Computed values

V$_{2}$SiMoC$_{4}$ [P3m1, #156], -1.5% (0001) biaxial strain; PET-MAD-S 1.6 (machine-learned potential) (remark: without LO-TO splitting); maximum zone-center phonon frequency (no LO-TO splitting) 794 cm^-1
ZrSn$_{2}$S$_{2}$Se$_{4}$ [P3m1, #156]; SCAN+rVV10; computed band gap 0.80 eV
Mn$_{2}$BiSe [C2/m, #12]; hybrid DFT (HSE06); mean atomic volume 23.0 A^3/atom
Hf$_{2}$OS [P6$_{3}$/mmc, #194], with the lattice vectors of Hf$_{2}$CS; PBEsol+SOC; DOS within ~0.2 eV of E$_{F}$ 0.815 states/eV per atom
LiOsCl6 [P-1]; PET-OMat-S (machine-learned potential); Debye temperature (elastic) 162.7 K
Mn4Pd3Fe [P4/mmm]; DFT (LDA); net magnetization 2.34 μB/atom
In4S2Te3Se [P1]; SevenNet-0 (machine-learned potential) (remark: without LO-TO splitting); maximum zone-center phonon frequency (no LO-TO splitting) 292 cm^-1
RbMgSbCl$_{6}$ [P312, #149], with the lattice vectors of RbMgSbBr$_{6}$; DFT (r2SCAN); average nearest-neighbor distance 2.712 angstrom; mean bond length between the Cl site and its 2 nearest neighbours 2.649 angstrom
wurtzite CdSe [P6$_{3}$mc, #186]; PET-OMat-S (machine-learned potential); Tr(κ$_{L}$)/3 at 300 K 8.505 W/m-K; in-plane (⊥ c) lattice thermal conductivity at 300 K 8.103 W/m-K; κ$_{L}$,c(300 K) 9.308 W/m-K; directionally averaged lattice thermal conductivity at 300 K without isotope scattering 8.686 W/m-K [experiment: thermal conductivity = 0.063 W/(cm K) (300 K), thermal conductivity = 6.2 W/(m K) (hexagonal, point group 6mm, single crystal, in the basal plane, 293 K), thermal conductivity = 6.9 W/(m K) (hexagonal, point group 6mm, single crystal, along c, 293 K)]
HfScTa$_{4}$ [F-43m, #216]; DFT (PBEsol); mean atomic volume 19.7 A^3/atom
InAlSe$_{2}$ [P-1, #2], with the lattice vectors of InAlS$_{2}$; DFT (r2SCAN); DOS within ~0.2 eV of E$_{F}$ 0.035 states/eV per atom
AgNi$_{2}$AlO$_{4}$ [I-42m, #121], +1.2% (110) biaxial strain; PBEsol+DMFT; maximum dynamically screened moment of a d shell in the paramagnetic state 1.898 Bohr magnetons; maximum short-time (τ = 0) d-shell moment 1.930 Bohr magnetons
SnTeS$_{4}$ [P2/m, #10]; PET-MAD-S 1.6+D3(BJ) (machine-learned potential); mean atomic volume 23.7 A^3/atom
NaS [C2/m, #12]; vdW-DF-cx; mean atomic volume 21.5 A^3/atom [experiment: NaS (R-3m): volume = 26.23 Å³/atom (diffraction)]
B$_{2}$NP [P-4m2, #115], under an applied pressure of 8 GPa; TPSSh; computed minimum vertical band gap 1.036 eV
Al$_{4}$P$_{2}$AsSb [P3m1, #156]; DFT (PBEsol); formation energy per atom -0.37 eV atom⁻¹
Li$_{3}$MoO$_{3}$F$_{3}$ [R3, #146], -2% (0001) biaxial strain; DFT (PBEsol); energy relative to the unstrained structure 3.736 meV atom⁻¹; ⟨σ$_{∥}$⟩ (tension positive) -3.033 GPa
MoCoRh5Al [Pmmm]; DFT (PBEsol); formation energy per atom -0.36 eV atom⁻¹
BaRuCdH$_{6}$ [Cm, #8]; PET-OMAD-S+D3(BJ) (machine-learned potential); formation energy per atom -0.31 eV atom⁻¹
ZrPdAg$_{2}$ [I4/mmm, #139]; DFT (LDA); mean atomic volume 16.6 A^3/atom
Zn$_{2}$SnGeN$_{4}$ [I-4, #82]; PET-MAD-S 1.6 (machine-learned potential); K$_{0}$ 161 GPa
GeSi$_{3}$ [R-3, #148], under uniaxial strain of +0.5% in the [0001] direction; hybrid DFT (HSE06) (remark: doubtful); computed band gap 0.28 eV
InAl$_{3}$P$_{3}$Sb [P3m1, #156], with the lattice vectors of GaAl$_{3}$P$_{3}$Sb; MACE-MPA-0 (machine-learned potential) (remark: without LO-TO splitting); maximum zone-center phonon frequency (no LO-TO splitting) 469 cm^-1
Sb4Se3 [R-3m], at 3 GPa; r2SCAN+D3(BJ) (remark: without LO-TO splitting); maximum zone-center phonon frequency (no LO-TO splitting) 204 cm^-1
ScPdAg [I4mm, #107], with the lattice vectors of ScAuAg; DFT (r2SCAN); DOS within ~0.2 eV of E$_{F}$ 0.576 states/eV per atom; ⟨v$_{F}$⟩ 4.412 10⁵ m/s; Drude ħω_p (rms average over x, y and z) 4.457 eV; in-plane Drude plasma frequency 4.283 eV; c-axis Drude plasma frequency 4.785 eV; ρ × λ (directional average) 12.86 10⁻¹⁶ Ω m²
ZrNbN$_{2}$ [P4/mmm, #123]; revTPSS; DOS within ~0.2 eV of E$_{F}$ 0.445 states/eV per atom; ⟨v$_{F}$⟩ 8.369 10⁵ m/s
La$_{2}$Cu$_{2}$GeSn [P3m1, #156], with the lattice vectors of Y$_{2}$Cu$_{2}$GeSn; SCAN; DOS within ~0.2 eV of E$_{F}$ 0.163 states/eV per atom
RbCsMgBrCl$_{3}$ [I4mm, #107], +3% (001) biaxial strain; PBEsol+D3(BJ)+SOC; computed band gap 4.50 eV
BaScCuSe$_{3}$ [Cmcm, #63]; PET-MAD-S 1.6 (machine-learned potential); Hill shear modulus 30.88 GPa; VRH-averaged elastic modulus E 77.39 GPa; Poisson's ratio from the Hill-averaged bulk and shear moduli 0.253; longitudinal wave velocity of the polycrystalline aggregate 4.111 km/s; speed of sound (shear waves, polycrystal) 2.364 km/s; Debye temperature (elastic) 270.3 K
CsNaMg$_{2}$P$_{2}$ [P4mm, #99]; DFT (PBEsol) (remark: doubtful); average high-frequency dielectric constant 6.751; polarization-averaged long-wavelength refractive index 2.598
CsKO2Cl [Cm]; SOGGA; DOS within ~0.2 eV of E$_{F}$ 1.762 states/eV per atom
Sr$_{2}$PbSe$_{3}$ [P-3m1, #164]; DFT (PBEsol); computed band gap 1.59 eV